First-principles data

Crystal; Symmetry; System; Functional; Remark; Mean atomic volume [Å³ per atom]; expt.
Hg4SSe3; Pm, no. 6; -; SevenNet-0 (machine-learned potential); -; 29.9; -
BiTe; P-3m1; -1.2% biaxial strain in the (0001) plane; DFT-LDA; -; 32.8; unstrained BiTe (P-3m1): volume 33.94 Å³/atom (diffraction)
willemite-II Si3N4; -; -; r2SCAN+D4; -; 9.5; Si3N4 (P63/m): volume 10.40 Å³/atom (295 K, diffraction)
CrTaO4; I4_1md, no. 109; (110) plane strained biaxially by +2.4%; DFT (PBEsol); -; 10.9; -
InGa2P3; P6_3mc, no. 186; -; r2SCAN meta-GGA; -; 22.0; -
La2Ru3Fe3Si4; P2/m, no. 10; uniaxial [010] strain of -1%; DFT (PBEsol); -; 15.3; -
W2MoSi6; C222, no. 21; -; PET-OMat-S (machine-learned potential); -; 13.6; -
HfTi3NbN5; R3m, no. 160; (0001) plane strained biaxially by -0.5%; SevenNet-0 (machine-learned potential); -; 10.3; -
Sn2PbSi5; Cmm2, no. 35; -; r2SCAN meta-GGA; -; 25.6; -
PdMoTe4; P-3m1, no. 164; -; rev-vdW-DF2; -; 25.3; -
MgCd4S5; I-4m2; -; PET-OMat-S (machine-learned potential); -; 25.5; -
La2FeAlO6; R-3, no. 148; (0001) plane strained biaxially by +0.75%; DFT (PBE); not the ground state; 12.0; -
HfZr2TiO8; P-42m, no. 111; -; DFT (PBE); -; 11.0; -
ZrVO4; Pmc2_1, no. 26; -; PET-OMat-S (machine-learned potential); -; 18.8; -
MnFePt2; I-4m2, no. 119; uniaxial [001] strain of -0.5%; MACE-MPA-0 (machine-learned potential); -; 14.4; -
Al4Ga3Sb5As2; R3m, no. 160; -; DFT (PBEsol); -; 27.4; -
ZnSnF6; Pm, no. 6; (100) plane strained biaxially by -4.5%; r2SCAN+rVV10; -; 11.7; unstrained ZnSnF6 (R-3): volume 13.55 Å³/atom (diffraction)
NbSn2; Fddd; +1% uniaxial strain along [010]; PET-MAD-S 1.6 (machine-learned potential); -; 22.5; unstrained NbSn2 (Fddd): volume 22.12 Å³/atom (diffraction)
ZrPtSe4; P-3m1; +1.6% biaxial strain in the (0001) plane; GFN1-xTB (tight binding); doubtful: it relaxed to a cell whose proportions differ from the given one's by over 8%; 21.4; -
PbZnSe2; I4/mcm, no. 140; -; DFT-LDA; -; 22.5; -
Sr2TiSnO6; Fm-3m, no. 225; -; PET-OMat-S (machine-learned potential); -; 13.1; -
PtPd3Ni2Si3; Amm2, no. 38; uniaxial [001] strain of +1%; PET-OMAD-S (machine-learned potential); -; 13.0; -
ScInAl2O6; P-3m1, no. 164; -; r2SCAN meta-GGA; -; 10.6; -
ScNi2; Fd-3m; -0.5% biaxial strain in the (001) plane; DFT (PBEsol); -; 13.1; unstrained ScNi2 (Fd-3m): volume 13.84 Å³/atom (diffraction)